First-principles data

Y2ScAlN4 (R-3m, no. 166) by PBE → lowest optical phonon at the zone centre (negative if imaginary) 99.18 cm⁻¹
BaSrZn2O2S2(010) surface (Amm2, no. 38), 5.8 Å film by HSEsol → ionization potential 5.48 eV
Sr5CdO6 (Pmmm, no. 47) by SevenNet-l3i5 (machine-learned potential) → volume 16.9 Å³ per atom
B3 AlP, indium-on-aluminum substitution (In_Al), 1 in 16 by r2SCAN → calculated widest gap near the Fermi level 1.920 eV, calculated gap between filled and empty levels 1.920 eV [observed: undoped AlP (zincblende, F-43m): band gap 2.4 eV (indirect)]
HfZrN2 (P-6m2), Sc substituting for Zr, 1 in 9 by r2SCAN → substitution energy -0.19 eV
WMo3S8 (Pmm2, no. 25), neutral molybdenum interstitial (Mo_i), 24-atom cell, from the pure elements by PBE+D3(BJ) → defect formation energy 2.20 eV
GaAl3O6 (Cm) by PBE → lattice constant a 12.05 Å, lattice constant b 2.966 Å, lattice constant c 5.731 Å
Mg2SnSiN4 (Pc, no. 7) by LAK → mean electron mass 0.30 electron masses
CaF2-type PtAl2 by PBE → volume 17.5 Å³ per atom [observed: volume 17.20 Å³/atom (diffraction)]
NaLiCuW2O8 (P1, no. 1) by PBE → mean electron mass 1.31 electron masses
TiSnO4 (P21/c, no. 14) by PW91 (remark: doubtful: it includes the strain energy of another functional's geometry) → energy of mixing from SnO2 and TiO2 in the Pa-3 structure 6.213 meV/atom
GaAl2P3(11-20) surface (P3m1, no. 156), 7.7 Å film by r2SCAN (remark: doubtful: it includes the strain energy of another functional's geometry) → surface energy 0.98 J/m²
TaS2 (R-3m, no. 166), two-dimensional structure, 3 layers by PBE+D3(BJ) → mean distance to the nearest neighbour 2.467 Å, height between the outermost atoms 15.01 Å, mean spacing of the layers 5.957 Å
ScHfCo2 (Fm-3m), (110) surface, 8.9 Å film by BLYP → net moment 0.02 μB per atom
Mg3Zn2O5(010) surface (Immm, no. 71), 6.4 Å film by LDA → ionization potential 5.30 eV
Bi4SbAs3 (R3m, no. 160) by r²SCAN+rVV10 → density of states within about 0.4 eV of the Fermi level 0.111 states/eV per atom